Simulation summary

At the BEEF-vdW level, Sc3Co6In2Ga [C2/m] shows a V/N of 14.6 Å^3/atom.
According to LDA, RbYS2 [R-3m] (under an applied pressure of 1 GPa) has a V/N of 25.1 Å^3/atom. In the lab, RbYS2 (R-3m) at ambient pressure shows a volume of 26.95 Å³/atom (302 K, diffraction).
At the r2SCAN level, Pb2TiNbO6 [P4/mmm] (biaxially strained by -1% in the (001) plane) shows a calculated band gap of 0.00 eV.
At the r2SCAN level, NiSbO2 [C222_1] (uniaxially strained by +2% along [100]) shows a V/N of 13.7 Å^3/atom.
At the PBEsol level, Ni5SiAs [P4/mmm] (uniaxially strained by -0.5% along [001]) shows an average DOS within approximately ±0.2 eV of the Fermi level of 0.569 states/eV per atom, a strain energy of 0.088 meV/atom and an applied uniaxial stress (σ > 0 for tension) of -0.401 GPa.
At the PBEsol level, CaAgSb [F-43m] shows a bulk modulus K of 57 GPa.
According to DD-r²SCANH+SOC, Li2Tl2STe3 [C2] (biaxially strained by +1% in the (001) plane) has a calculated band gap of 1.36 eV.
At the BLYP level, Mg3ZnTe4 [P-43m] shows a V/N of 34.8 Å^3/atom.
According to PBEsol, ZnAg [P-3m1] has a bulk resistivity × MFP, basal plane of 9.494 10⁻¹⁶ Ω m² and an out-of-plane (c-axis) ρλ product of 8.751 10⁻¹⁶ Ω m².
At the r2SCAN level, Au3Cu5 [Cmmm] (biaxially strained by +2.4% in the (001) plane) shows a maximum first-shell bond length around copper of 2.852 Å and a relative change in the (001) interplanar spacing of -3.614 %.
According to LDA (VWN), CuIn2SnBi [P3m1] has an average DOS within approximately ±0.2 eV of the Fermi level of 0.541 states/eV per atom.
At the r2SCAN level, MgCu2SiS2Se2 [Fmm2] shows a lowest optical phonon frequency at Γ (imaginary shown as negative) of 67.41 cm⁻¹, a mean electronic dielectric constant ε_∞ of 6.589 and a zero-frequency electronic refractive index (directional average) of 2.567.
At the PET-OMat-S (machine-learned potential) level, Zn5NiO6 [C2/m] (+3% shear strain between [100] and [010]) shows a lowest optical phonon frequency at Γ (imaginary shown as negative) of 120.5 cm⁻¹.
At the r²SCAN+rVV10 level, Ge2Bi2Te5 [R3m] shows a cell parameter a of 4.262 Å, a c-axis lattice parameter of 54.34 Å, a density ρ of 6.999 g cm⁻³ and a mean nearest-neighbour distance of 2.965 Å. In experiments on Ge2Bi2Te5 (trigonal, P-3m1), the density is 7.17 g/cm³ (293 K, calculated from lattice parameters).
At the PET-OMAD-S (machine-learned potential) level, Na2MgSnTe4 [P2/m] shows a formation energy per atom of -0.60 eV per atom.
At the LDA level, MgPt2Zn2Ga2 [R-3m] shows an average DOS within approximately ±0.2 eV of the Fermi level of 0.241 states/eV per atom.
According to HSE06, Pd2CuAl [Fmmm] has a calculated band gap of 0.00 eV.
According to HISS, MgPt5 [Cmmm] has an average DOS within approximately ±0.2 eV of the Fermi level of 0.461 states/eV per atom.
At the r²SCAN+D3(BJ)-ATM level, K2Li2TiSe4 [C222] (remark: without LO-TO splitting) shows a maximum zone-center phonon frequency (no LO-TO splitting) of 464 cm⁻¹.
According to LDA, half-Heusler CuMgBi [F-43m] has an average DOS within approximately ±0.2 eV of the Fermi level of 0.196 states/eV per atom and a Fermi velocity averaged over the Fermi surface of 7.962 10⁵ m/s.
According to HSE06+D3(BJ), Ti4S5Te3 [P3m1] (remark: doubtful: it includes the strain energy of another functional's geometry) has a formation energy per atom of -1.21 eV per atom.
According to r²SCAN+D3(BJ), LaAgOSe [P4/nmm] has a calculated direct gap E_g,dir of 1.719 eV.
At the AM05 level, Au2AgZn [P4/mmm] shows a formation energy per atom of -0.16 eV per atom.
At the HSE06 level, ScYPt2 [Amm2] (remark: doubtful: it includes the strain energy of another functional's geometry) shows a formation energy per atom of -1.34 eV per atom.